DFT results

According to GGA-PBEsol, ordered CsPbCl₁.₅I₀.₅Br [Pmm2] ((001) in-plane biaxial strain of -1%) has a unit-cell parameter a of 5.521 Å, a lattice parameter b of 6.023 Å, a lattice parameter c of 11.64 Å, a ρ of 4.604 g/cm3, an average nearest-neighbour interatomic distance of 3.042 Å and a smallest first-neighbour distance of lead of 2.772 Å.

At the GGA-PBE level, ordered Si₀.₅Ge₀.₅ [Cm] ((010) in-plane biaxial strain of -1.6%) shows a unit-cell parameter a of 12.95 Å, a lattice parameter b of 4.000 Å, a lattice parameter c of 5.521 Å, a ρ of 3.879 g/cm3, an average nearest-neighbour interatomic distance of 2.379 Å and a smallest first-neighbour distance of silicon of 2.342 Å.

According to GGA-PBEsol, Ni6GeSi5 [Pmm2] has a unit-cell parameter a of 3.022 Å, a lattice parameter b of 3.265 Å, a lattice parameter c of 14.08 Å, a ρ of 6.753 g/cm3 and an average nearest-neighbour interatomic distance of 2.323 Å.

According to PBE+D3(BJ), WMoS4 [R3m] (+3% uniaxial strain along [1-100]) has a unit-cell parameter a of 3.221 Å, a lattice parameter c of 35.84 Å, a ρ of 6.429 g/cm3, an average nearest-neighbour interatomic distance of 2.403 Å, a smallest first-neighbour distance of molybdenum of 2.399 Å and a maximum first-shell bond length around molybdenum of 2.425 Å.

At the GGA-PBE level, kesterite-type CZTSe (-2.25% [001] uniaxial strain) shows a unit-cell parameter a of 5.818 Å, a lattice parameter c of 11.27 Å, a ρ of 5.459 g/cm3, an average nearest-neighbour interatomic distance of 2.465 Å, a smallest first-neighbour distance of tin of 2.617 Å and a maximum first-shell bond length around tin of 2.617 Å. When unstrained Cu2ZnSnSe4 (I-4) is measured, a = 5.695, c = 11.342 Å (295 K, neutron powder Rietveld refinement) and the density is 5.643 g/cm³ (calculated from measured lattice parameters).

At the PBE+D3(BJ) level, WSeTe [P6₃mc] ((0001) in-plane biaxial strain of -1.5%) shows a unit-cell parameter a of 3.336 Å, a lattice parameter c of 13.32 Å, a ρ of 10.10 g/cm3, an average nearest-neighbour interatomic distance of 2.594 Å, a smallest first-neighbour distance of tellurium of 2.711 Å and a maximum first-shell bond length around tellurium of 2.711 Å.

At the GGA-PBEsol level, Al₂NP [R3̄m] shows a unit-cell parameter a of 3.142 Å, a lattice parameter c of 16.59 Å, a ρ of 3.474 g/cm3, an average nearest-neighbour interatomic distance of 2.220 Å, a smallest first-neighbour distance of nitrogen of 2.151 Å and a maximum first-shell bond length around nitrogen of 2.151 Å.

At the r²SCAN level, Cd₅ZnTe₆ [P31m] ((0001) in-plane biaxial strain of +1%) shows a unit-cell parameter a of 8.004 Å, a lattice parameter c of 7.460 Å, a ρ of 5.589 g/cm3, an average nearest-neighbour interatomic distance of 2.771 Å, a smallest first-neighbour distance of tellurium of 2.667 Å and a maximum first-shell bond length around tellurium of 2.872 Å.